DFT results

tetragonal FeZr2 (#140), +1.5% [100] uniaxial strain; r2SCAN meta-GGA; lattice parameter c: 5.740 Å; ρ: 7.087 g/cm3; average distance from each atom to its closest neighbor: 2.681 Å; minimum first-shell distance around Zr: 2.681 Å; longest Zr–neighbour distance in the first coordination sphere: 2.721 Å; mean lateral strain ε_lat: -0.615 %; vs observed: unstrained FeZr2 (I4/mcm): a = 6.385, c = 5.596 Å (diffraction)
SnTe (Fm-3m), on the lattice of GeTe; DFT (PBEsol); stiffness matrix element C11: 263.7 GPa; stiffness matrix element C12: 17.16 GPa; stiffness matrix element C44: -1.04 GPa; Voigt–Reuss–Hill shear modulus: 26.03 GPa; E_Hill: 71.86 GPa; ν_VRH: 0.380